Simulation summary

Task: estimate the HSE06@PBE result for Y2GeO5 (space group C2/c, No. 15) (+1.6% biaxial strain in the (001) plane).
Answer: computed band gap 5.6 eV

Q: What does PBE+D4 give for alpha-quartz SiO2 (space group P3221, No. 154) (+0.5% biaxial strain in the (0001) plane)?
A: The volume is 13 Å³/atom.
As measured, unstrained SiO2 (P3221) has a volume of 12.58 Å³/atom (298 K, diffraction).

Q: What does RPBE give for Pt?
A: The elastic constant C44 is 65.36 GPa, the Poisson's ratio (Hill average) is 0.391, the longitudinal speed of sound in a polycrystal is 3.869 km/s, the transverse speed of sound in a polycrystal is 1.640 km/s and the elastic Debye temperature is 219.2 K.
Experiment gives it a C44 of 76.5 GPa (fcc), a Poisson's ratio of 0.38 (fcc, commercial purity), a longitudinal speed of sound of 3.96 km/s (298 K), a transverse speed of sound of 1730 m/s (293 K) and a Debye temperature of 230 K (moderate-temperature value).

Task: estimate the DFT-r2SCAN result for β-K2CO3 (+1% uniaxial strain along [010]).
Answer: energy relative to the unstrained cell 0.230 meV/atom and uniaxial stress, positive in tension 0.589 GPa